Simulation summary

Calculations on Sc4Ru2LiCu (P4/nmm) (2 + 2 superlattice) with HSE yield an E_f of -0.48 eV atom⁻¹.
Measurements on NaFeF3 (Pnma) find an ordered moment of 4.25 μB (for Fe, at 2 K, by neutron diffraction, on a powder). Calculations on orthorhombic sodium iron trifluoride (Cmcm) with r2SCAN-L yield a N(E) within ~0.4 eV of E_F of 0.388 states/eV per atom, a spin polarization near the Fermi level of -100 % and a highest spin moment of any atom of 3.663 μ_B.
With HSE, we obtain for MgNbFe2 (Fm-3m) a magnetic moment per atom of 1.26 μ_B/atom.
Calculations on monoclinic Ge2 Hf1 Ti2 Zr1 (P21/m) (superlattice with a 2 + 2 repeat) with r²SCAN yield a N(E) within ~0.4 eV of E_F of 0.749 states/eV per atom.
Calculations on tetragonal Hf2 In1 Sc4 Tl1 (P4/mmm) (superlattice with a 1 + 1 repeat) with PET-OMat-S (machine-learned potential) yield a second-order elastic constant C44 of 62.20 GPa, a VRH Poisson's ratio of 0.254, a polycrystalline longitudinal sound velocity of 3.995 km/s, a polycrystalline shear wave velocity of 2.293 km/s and a Debye temperature derived from elastic moduli of 266.2 K.
With r²SCAN, we obtain for orthorhombic Fe1 Mn1 Ta1 (Imma) a N(E) within ~0.4 eV of E_F of 1.336 states/eV per atom.
In experiments on Mo (Im-3m), the Poisson's ratio is 0.3, the longitudinal speed of sound is 6250 m/s, or 6.25 km/s (bcc), the transverse speed of sound is 3350 m/s (bcc) and the Debye temperature is 380 K (bcc, 298 K). With r²SCAN, we obtain for cubic molybdenum (Im-3m) a VRH Poisson's ratio of 0.297, a polycrystalline longitudinal sound velocity of 6.591 km/s, a polycrystalline shear wave velocity of 3.542 km/s and a Debye temperature derived from elastic moduli of 470.8 K.
With r2SCAN+rVV10+SOC, we obtain for a sheet of PbAt2 (two layers, parallel, At over Pb) a calculated direct band gap of 0.953 eV.
Calculations on monoclinic Hf1 Mg1 Zr1 (P2/m) (superlattice with a 1 + 1 repeat) with r²SCAN yield a N(E) within ~0.4 eV of E_F of 0.634 states/eV per atom.
With LDA, we obtain for hexagonal As2 Mo1 Ni1 (P63/mmc) (remark: doubtful: it includes the strain energy of another functional's geometry) an E_f of -0.34 eV atom⁻¹.
With GGA-PBEsol, we obtain for AlGaS2Te (Imm2) (1 + 1 superlattice) (remark: doubtful: two programs disagree under PBEsol) an average volume per atom of 25.0 Å^3/atom.
Calculations on tetragonal Cd1 N1 Y3 (P4/mmm) with HSE yield a N(E) within ~0.4 eV of E_F of 0.710 states/eV per atom.
In the lab, BaSi2 (P6/mmm) shows a volume of 26.87 Å³/atom (diffraction). Calculations on hexagonal barium disilicide (P6/mmm) with GGA-PBEsol yield an average volume per atom of 24.3 Å^3/atom.
Calculations on tetragonal Al4 As1 Au3 Ba2 (P-4m2) with r²SCAN yield an average volume per atom of 22.7 Å^3/atom.
Calculations on tetragonal ordered Sn0.5Ge0.5S2 (I-4) (superlattice with a 1 + 1 repeat) with HLE17 (remark: doubtful) yield a hole eff. mass (directional harmonic avg.) of 0.943 mₑ.
Calculations on tetragonal B2 Mo1 O8 W1 (P-4) (superlattice with a 2 + 2 repeat) with r²SCAN yield a crystallographic density D_x of 3.930 g/cm³, an average nearest-neighbour interatomic distance of 1.524 Å, a lattice parameter a of 5.321 Å, a length of lattice vector c of 12.82 Å, a mean separation ⟨d⟩ between tungsten and its 4 closest neighbors of 1.830 Å and a mean separation ⟨d⟩ between molybdenum and its 4 closest neighbors of 1.830 Å.
With BLYP, we obtain for hexagonal Al5 Mo1 (P6322) a calculated band-gap energy of 0.00 eV.
When AlAs (P63/mmc) is measured, the bulk modulus is 73 GPa (NiAs type, high-pressure phase, extrapolated to zero pressure, EDXD). With GGA-PBEsol, we obtain for NiAs-type AlAs (P63/mmc) an incompressibility of 90 GPa.
With PET-OMat-S (machine-learned potential), we obtain for tetragonal Al1 Fe4 Ga1 Ti2 (P4/mmm) (superlattice with a 1 + 1 repeat) a Voigt–Reuss–Hill shear modulus of 88.14 GPa, a modulus of elasticity (Hill average) of 220.9 GPa, a second-order elastic constant C11 of 273.3 GPa, a second-order elastic constant C12 of 60.83 GPa, a second-order elastic constant C13 of 98.72 GPa and a second-order elastic constant C33 of 284.2 GPa.
With SevenNet-0 (machine-learned potential), we obtain for orthorhombic Au1 Pd1 Ti1 (Cmme) (superlattice with a 2 + 2 repeat) an average volume per atom of 16.5 Å^3/atom.
With mBEEF, we obtain for tetragonal Ni1 Ru1 (P4/nmm) a N(E) within ~0.4 eV of E_F of 1.282 states/eV per atom.
Calculations on tetragonal Co1 Si2 V1 (P4/nmm) with PBEsol+DMFT yield a calculated band-gap energy of 0.00 eV.
Experiment gives CdSe (F-43m) a band gap of 1.7 eV (sphalerite, 300 K, direct). Calculations on zinc-blende cadmium selenide with WC yield a calculated band-gap energy of 0.39 eV.
With r2SCAN+D3(BJ), we obtain for Nb3Ta2Mo2 (R-3m) an E_f of -0.11 eV atom⁻¹.
With GGA-PBEsol, we obtain for monoclinic Ba2 Ga1 Hg3 Sr2 (Pm) (superlattice with a 2 + 2 repeat) a N(E) within ~0.4 eV of E_F of 0.811 states/eV per atom.
With GGA-PBEsol, we obtain for CaBiSbO4 (Cm) (1 + 1 superlattice) an E_f of -1.84 eV atom⁻¹.
Calculations on CrRuFeGa (F-43m) with N12 yield a magnetic moment per atom of 0.26 μ_B/atom.
With r²SCAN, we obtain for rhombohedral Cd3 Co2 Mg4 Zn3 (R-3m) (superlattice with a 2 + 2 repeat) (remark: doubtful) an E_f of 0.02 eV atom⁻¹.
Calculations on trigonal As2 Ga1 H2 In1 Rb2 (P3m1) (superlattice with a 1 + 1 repeat) with r²SCAN yield an average volume per atom of 24.8 Å^3/atom.
Calculations on TiSnSe2S2 (Cm) (1 + 1 superlattice) with rev-vdW-DF2 yield a calculated band-gap energy of 0.00 eV.
Calculations on 3R-AgScO2 with MACE-MPA-0 (machine-learned potential) yield an average volume per atom of 14.3 Å^3/atom.
With r²SCAN, we obtain for Cu2AlGaS4 (P2221) (2 + 2 superlattice) an average volume per atom of 18.5 Å^3/atom.